First-principles data

monoclinic C₅Si₃Ta₃ [#8], (001)-plane biaxial strain: +2%
functional: DFT (PBEsol)
average volume per atom: 10.8 Å3/atom

tetragonal Al₃NiRu [#107], at 7.5 GPa
functional: DFT (PBE)
average volume per atom: 12.8 Å3/atom

β-N₄Sn₃
functional: PET-MAD-S 1.6 (machine-learned potential)
average volume per atom: 16.8 Å3/atom

tetragonal Cu₂GaMnSe₄ [#82]
functional: DFT (PBE)
average volume per atom: 22.5 Å3/atom

rhombohedral B₂CaO₆Pt [#148]
functional: SCAN
average volume per atom: 10.6 Å3/atom

monoclinic LiPS₃ [#12], +2% uniaxial strain parallel to [010]
functional: DFT (PBE)
average volume per atom: 22.2 Å3/atom
lab value: unstrained LiPS3 (C2/m): volume = 20.67 Å³/atom (diffraction)

tetragonal CrO₁₀Sr₄Ti₂ [#139]
functional: PBE+U
average volume per atom: 12.8 Å3/atom

trigonal CoNiRuSi₆ [#156], (0001)-plane biaxial strain: +1.5%
functional: MACE-MPA-0 (machine-learned potential)
average volume per atom: 14.0 Å3/atom

rhombohedral ordered PbSe₀.₂₅Te₀.₇₅ [#166]
functional: DFT (PBEsol)
average volume per atom: 32.6 Å3/atom

trigonal Ga₇NiTa₁₀ [#162]
functional: DFT (PBE)
average volume per atom: 16.4 Å3/atom

rhombohedral CN₄Ti₅ [#166], (0001)-plane biaxial strain: +1%
functional: GFN1-xTB (tight binding)
average volume per atom: 9.4 Å3/atom

monoclinic PtS₈SnZr₂ [#12]
functional: DFT (PBE)
average volume per atom: 23.3 Å3/atom

CuAu-ordered Ga₀.₅In₀.₅Sb
functional: PBE+D3(BJ)
average volume per atom: 31.6 Å3/atom

monoclinic ordered InP₀.₂₅As₀.₇₅ [#7]
functional: DFT-LDA
average volume per atom: 26.9 Å3/atom

monoclinic Mo₃S₆Se₂Ta [#6]
functional: GFN1-xTB (tight binding)
average volume per atom: 17.9 Å3/atom

hexagonal Mo₃N₇W₄ [#187], (112̄0)-plane biaxial strain: +1.2%
functional: CHGNet 0.3.0 (machine-learned potential)
average volume per atom: 10.4 Å3/atom

cubic Ag₂BiHg [#216]
functional: PBE+D3(BJ)
average volume per atom: 22.1 Å3/atom

Hf2Ti7 [Amm2], +2% uniaxial strain along [100]
functional: PET-OMat-S (machine-learned potential)
average volume per atom: 18.6 Å3/atom

orthorhombic HfO₈TaTi₂ [#65]
functional: DFT (PBEsol)
average volume per atom: 11.3 Å3/atom

Al4In7GaN12 [P3m1]
functional: DFT (PBEsol)
average volume per atom: 13.4 Å3/atom

Ba2ZrTiO6 [P4/mmm], -2.4% biaxial strain in the (100) plane
functional: DFT (PBEsol)
average volume per atom: 13.2 Å3/atom

O₂V(R)
functional: CHGNet 0.3.0 (machine-learned potential)
remark: doubtful: it relaxed to a cell whose proportions differ from the given one's by over 8%
average volume per atom: 10.3 Å3/atom
lab value: volume = 9.77 Å³/atom (diffraction)

trigonal AsB₃Ga₃N₅ [#156]
functional: rev-vdW-DF2
average volume per atom: 10.1 Å3/atom

Si5C4Ge [Imm2]
functional: DFT (PBEsol)
average volume per atom: 11.9 Å3/atom

monoclinic AgCu₇O₄ [#12], (001)-plane biaxial strain: +3%
functional: DFT (PBEsol)
average volume per atom: 13.2 Å3/atom

rhombohedral AgOSeY [#160], at 4 GPa
functional: DFT (PBEsol)
average volume per atom: 17.2 Å3/atom

tetragonal AlO₄P [#82], (001)-plane biaxial strain: -2.25%
functional: DFT (PBEsol)
average volume per atom: 15.1 Å3/atom
lab value: unstrained AlO4P (I-4): volume = 12.94 Å³/atom (diffraction)

LiNbO3-type GeO₃Zn, (101̄0)-plane biaxial strain: +2%
functional: DFT (PBEsol)
average volume per atom: 9.8 Å3/atom

orthorhombic BiIn₅Sb₄ [#44], (001)-plane biaxial strain: +0.75%
functional: PET-OMat-S (machine-learned potential)
average volume per atom: 37.4 Å3/atom

hexagonal Al₂W [#194]
functional: MACE-MPA-0 (machine-learned potential)
average volume per atom: 17.2 Å3/atom

tetragonal Ga₂LaLuO₆ [#121]
functional: SevenNet-l3i5 (machine-learned potential)
average volume per atom: 11.5 Å3/atom

monoclinic AlAs₃B₅N₃ [#5]
functional: PET-OMat-S+D3(BJ) (machine-learned potential)
average volume per atom: 16.3 Å3/atom